DFT results

Crystal	Symmetry	System	Functional	Remark	Result	lab value
PbSi3Ge4	P3m1	-	PET-OMat-S (machine-learned potential)	-	ΔHf 0.15 eV per atom	-
BaSrTiHfO6	I-4, no. 82	+2% biaxial strain in the (110) plane	LDA	-	calculated energy band gap 2.41 eV	-
Mn-Fe-Co compound Mn2FeCo	P4/mmm, no. 123	-2% uniaxial strain along [001]	SCAN	-	total DOS at the Fermi energy 0.439 states/eV per atom; average Fermi velocity 3.537 10⁵ m/s; spin polarization around the Fermi energy 68.20 %; max. atomic spin moment ms 2.963 Bohr magnetons	-
GaAl3N4 (gallium aluminum nitride)	P-43m, no. 215	-	WC	-	hole eff. mass (directional harmonic avg.) 0.628 m_0	-
alpha-Ti	P6_3/mmc, no. 194	+0.8% biaxial strain in the (0001) plane	PBEsol	-	DOS near EF (about ±0.2 eV) 1.064 states/eV per atom; strain energy per atom 0.864 meV/atom; mean in-plane stress σ∥ (positive = tensile) 1.635 GPa	-
Li2GeS3	Cc, no. 9	+1.12% shear strain between [001] and [010]	LDA	-	hole eff. mass (directional harmonic avg.) 0.766 m_0	-
Ba2TiSnO6 (barium titanium tin oxide)	P4/mmm, no. 123	+2% biaxial strain in the (001) plane, other dimensions held	r²SCAN	-	average nearest-neighbour interatomic distance 2.197 Å; shortest bond length from Ti to its first coordination sphere 1.955 Å; longest Ti bond length in the first coordination shell 2.078 Å	-
K4AlTaCl12	R-3m	+0.8% biaxial strain in the (10-10) plane	HSE06@PBE	-	calculated direct gap Eg,dir 2.872 eV	-
Ba2FeReO6 (barium iron rhenium oxide)	I4/mmm, no. 139	-	r²SCAN	-	max. atomic spin moment ms 3.810 Bohr magnetons	-
TiGeSi2O8	Immm, no. 71	-	MACE-MPA-0 (machine-learned potential)	-	K0 242 GPa	-
CdBiS2Cl	Pnma, no. 62	-1% biaxial strain in the (100) plane	HSE06@PBE	-	calculated energy band gap 2.95 eV	-
NaCuNb2O6 (sodium copper niobium oxide)	R3, no. 146	-	WC	-	mean atomic volume 11.4 Å^3/atom	-
Li6O2ClBr	P4/mmm, no. 123	-	PBEsol+D3(BJ)	-	lowest zone-center optical phonon frequency (negative if imaginary) 124.6 cm-1	-
PtNiSi2	Pmn21	-	PBEsol	-	a 3.486 Å; b-axis lattice constant 5.356 Å; unit-cell parameter c 5.787 Å; density 9.528 g/cc; average nearest-neighbour interatomic distance 2.348 Å	-
Ca2BiTaO6 (calcium bismuth tantalum oxide)	P4/mmm, no. 123	-	r²SCAN	doubtful: it includes the strain energy of another functional's geometry	ΔHf -2.36 eV per atom	-
MgZn2O3 (magnesium zinc oxide)	Imm2, no. 44	-0.8% biaxial strain in the (001) plane	LDA	-	strain energy per atom 0.432 meV/atom; mean in-plane stress σ∥ (positive = tensile) -0.758 GPa	-
Sn6C5Ge	P3m1, no. 156	-	AM05	doubtful: it includes the strain energy of another functional's geometry	ΔHf 0.84 eV per atom	-
Ni-Fe compound NiFe	P4/mmm, no. 123	+4.5% shear strain between [001] and [110]	PBE	-	total magnetic moment per atom 1.55 μB/atom	unstrained Fe0.5Ni0.5 (alloy, Fm-3m): saturation moment per atom 1.69 μB (experimental value quoted from Swartzendruber et al.)
Ruddlesden–Popper Li2La2Ti3O10	-	at 12 GPa	PBE	-	calculated energy band gap 1.89 eV	Li2La2Ti3O10 (I4/mmm) at ambient pressure: band gap 3.64 eV (powder)
YGaAl2N4 (yttrium gallium aluminum nitride)	P3m1, no. 156	-	PET-MAD-S 1.6 (machine-learned potential)	without LO-TO splitting	highest phonon wavenumber at q = 0 (without LO–TO splitting) 819 cm-1	-
Mg2Co3Ni3C2 (magnesium cobalt nickel carbide)	P4mm, no. 99	-	TPSS	-	DOS near EF (about ±0.2 eV) 0.654 states/eV per atom	-
CdCl2 (cadmium chloride)	Ibam, no. 72	-	r2SCAN+rVV10	-	hole eff. mass (directional harmonic avg.) 1.178 m_0	-
Pt-Ag-Cu-Al compound PtAgCuAl	Pmmm, no. 47	-	TPSS	doubtful: it includes the strain energy of another functional's geometry	ΔHf -0.36 eV per atom	-
LaYAl2O6 (lanthanum yttrium aluminum oxide)	R32, no. 155	-	r2SCAN+D3(BJ)	without LO-TO splitting	highest phonon wavenumber at q = 0 (without LO–TO splitting) 778 cm-1	-
Pb2Si4C5Ge	P3m1, no. 156	-	rev-vdW-DF2	-	mean atomic volume 14.5 Å^3/atom	-
Ga5PAs4	R3m, no. 160	+0.5% biaxial strain in the (0001) plane	PBEsol	-	calculated energy band gap 0.58 eV	unstrained Ga5PAs4 (alloy, F-43m): band gap 1.62 eV (300 K)
Bi2O2Se	I4/mmm, no. 139	+0.75% uniaxial strain along [001]	PBE	-	strain energy per atom 0.231 meV/atom; longitudinal stress in uniaxial tension (+) or compression (−) 0.743 GPa	-
Ce-Cu-Bi compound CeCuBi	F-43m, no. 216	-	r²SCAN	-	average Fermi velocity 0.976 10⁵ m/s; max. atomic spin moment ms 0.812 Bohr magnetons	-
BaSrTi2Se6 (barium strontium titanium selenide)	P4/mmm, no. 123	-	r²SCAN	doubtful: it includes the strain energy of another functional's geometry	ΔHf -1.58 eV per atom	-
HfTiO2 (hafnium titanium oxide)	R-3m, no. 166	at 5 GPa	PBEsol	-	a 2.873 Å; unit-cell parameter c 17.18 Å; density 10.47 g/cc; average nearest-neighbour interatomic distance 2.159 Å; shortest bond length from Ti to its first coordination sphere 2.125 Å; longest Ti bond length in the first coordination shell 2.125 Å	-
PbSn4S5 (lead tin sulfide)	I4/mmm, no. 139	+0.75% biaxial strain in the (001) plane	PBEsol	-	mean atomic volume 24.4 Å^3/atom	-
ZrTiGe4O12	C2, no. 5	+3.6% shear strain between [001] and [010]	MACE-MPA-0 (machine-learned potential)	-	strain energy per atom 2.375 meV/atom; shear stress 1.496 GPa	-